Computed values

Cu2Pd (P-3m1) by LDA => atomic volume 12.2 A^3/atom
Au2SbSe (Cm) by HSEsol => atomic volume 21.1 A^3/atom
ZnIn3 (Pm-3m) by r2SCAN+D3(BJ)-ATM => atomic volume 22.9 A^3/atom
YNi2In4 (I4/mmm) by r2SCAN+rVV10 => atomic volume 19.2 A^3/atom
Au5Y (P6/mmm) by TM => atomic volume 19.9 A^3/atom
B1 barium oxide, ε_biax = +1.2% in the (001) plane by SevenNet-l3i5 (machine-learned potential) => atomic volume 22.4 A^3/atom
Pb2Sn3Si3 (Amm2), at 2 GPa by GGA-PBEsol => atomic volume 28.9 A^3/atom
Pd3Al (Pm-3m) by PET-OMat-S (machine-learned potential) => atomic volume 14.9 A^3/atom
AgInGeSe4 (I-4) by GGA-PBEsol => atomic volume 25.4 A^3/atom
ferroelectric LiNbO3 (R3c), -1.2% uniaxial strain along [0001] by r²SCAN => atomic volume 10.5 A^3/atom [experiment: unstrained LiNbO3 (R3c): volume = 10.62 Å³/atom (diffraction)]
AlGa7N5As3 (P3m1), ε_biax = -1.5% in the (0001) plane by HSE => atomic volume 14.7 A^3/atom
Mo4Si2CN (P-3m1) by PET-OMat-S (machine-learned potential) => atomic volume 12.6 A^3/atom
YCuP2 (I-4m2) by WC => atomic volume 17.3 A^3/atom [experiment: YCuP2 (Cmme): volume = 17.13 Å³/atom (diffraction)]
Cu2SiS3 (Cmc2_1) by PET-OMat-S (machine-learned potential) => atomic volume 17.8 A^3/atom
SnOsMn2 (F-43m) by PET-OMat-S (machine-learned potential) => atomic volume 15.0 A^3/atom
GaAgFr2F6 (Fm-3m), ε_biax = -0.75% in the (111) plane by r2SCAN+D3(BJ)-ATM => atomic volume 17.3 A^3/atom
Al2GaLa2Ge (Amm2) by LDA => atomic volume 22.7 A^3/atom
SnCoLa3 (Pm-3m), ε_biax = -1.6% in the (111) plane by r²SCAN => atomic volume 28.8 A^3/atom
Mg3K2GeP4 (C222) by GGA-PBEsol => atomic volume 24.1 A^3/atom
ZnO2 (Pa-3) by HSE => atomic volume 9.7 A^3/atom
MgGa2HfO6 (R3) by MACE-MPA-0 (machine-learned potential) => atomic volume 10.8 A^3/atom
Al2Cs2Se3S (Pm) by GGA-PBEsol => atomic volume 36.1 A^3/atom
ScWO4 (Cmmm) by TM => atomic volume 11.8 A^3/atom
AuRb3I4 (Cmmm) by GGA-PBEsol => atomic volume 47.2 A^3/atom